Calculated properties

With GW (G₀W₀@r²SCAN), we obtain for a selenium substitutional on sulfur (site 4 of 6) in monoclinic TlSbP2S6 [P2_1, monoclinic] (1 in 24) a theoretical maximum gap around the Fermi energy of 3.053 eV and a theoretical energy of the lowest unoccupied state relative to the highest occupied state of 3.053 eV. In the lab, undoped TlSbP2S6 (P21) shows a band gap of 2.34 eV (powder, diffuse reflectance).
Calculations on an yttrium substitutional on strontium in orthorhombic HfSrO3 [Pnma, orthorhombic] (1 in 8) with AM05 yield a theoretical maximum gap around the Fermi energy of 4.259 eV and a theoretical energy of the lowest unoccupied state relative to the highest occupied state of 0.000 eV. When HfSrO3 (Pnma) is measured, the band gap is 6.1 eV (film, spectroscopic ellipsometry).
Calculations on an indium substitutional on lead (site 1 of 6) in trigonal Pb6SSe2Te3 [P3m1, trigonal] (1 in 18) with r2SCAN yield a theoretical maximum gap around the Fermi energy of 0.279 eV and a theoretical energy of the lowest unoccupied state relative to the highest occupied state of 0.041 eV.
Calculations on hexagonal Sr5As3H [P6_3/mcm, hexagonal] with evGW0@PBEsol yield a theoretical maximum gap around the Fermi energy of 1.383 eV and a theoretical energy of the lowest unoccupied state relative to the highest occupied state of 1.383 eV.